When BaZn2Ge2 (I4/mmm) is calculated with DFT (LDA), the V/N is 20.2 A^3/atom. In the lab, LaPt2 (Fd-3m) shows a volume of 19.63 Å³/atom (diffraction). When C15 LaPt2 (Fd-3m) is calculated with MACE-MPA-0 (machine-learned potential), the V/N is 20.3 A^3/atom. When Fe2SiGe (P4/mmm) is calculated with PET-OMat-S (machine-learned potential), the V/N is 11.2 A^3/atom. When NaInSeTe (I2_12_12_1) is calculated with DFT (r2SCAN), the V/N is 33.9 A^3/atom. We ran DFT-PBEsol on TaRh2 (P-1) and found that its V/N is 14.8 A^3/atom. We ran DFT (LDA) on Mg3Pd3In (R-3m) and found that its V/N is 17.3 A^3/atom. When ScYO2 (R-3m) is calculated with hybrid DFT (HSE06), the V/N is 15.5 A^3/atom. When Cu2HgPbS4 (I-42m) (under biaxial strain of +1% in the (001) plane) is calculated with hybrid DFT (HSE06), the V/N is 22.4 A^3/atom. We ran HISS+SOC on Sn3Si5GeC3 (Cm) (-3% biaxial strain in the (001) plane) and found that its V/N is 16.9 A^3/atom. As measured, unstrained AlSb (F-43m) has a volume of 28.86 Å³/atom (diffraction). When AlSb (P4_2/mnm) (uniaxially strained by -1% along [110]) is calculated with SCAN+rVV10, the V/N is 30.6 A^3/atom. We ran DFT-PBEsol on Y2Se3 (P2_1/m) and found that its V/N is 28.3 A^3/atom. When MnCoRuSn (Pmmm) is calculated with hybrid DFT (HSE06), the V/N is 15.0 A^3/atom.